First-principles data

| crystal | space group | functional | bulk modulus [GPa] | experiment |
|---|---|---|---|---|
| tetragonal WBaO4 | - | optB86b-vdW, under hydrostatic pressure | 62 | bulk modulus 57 GPa (scheelite, powder x-ray diffraction under pressure) |
| Si | - | vdW-DF-cx | 92 | bulk modulus 97.83 GPa (single crystal, from single-crystal elastic constants) |
| Sr | Fm-3m | BEEF-vdW | 10 | bulk modulus 12 GPa |
| cubic TiSrO3 | Pm-3m | r2SCANh | 196 | bulk modulus 177 GPa (cubic perovskite, 298 K) |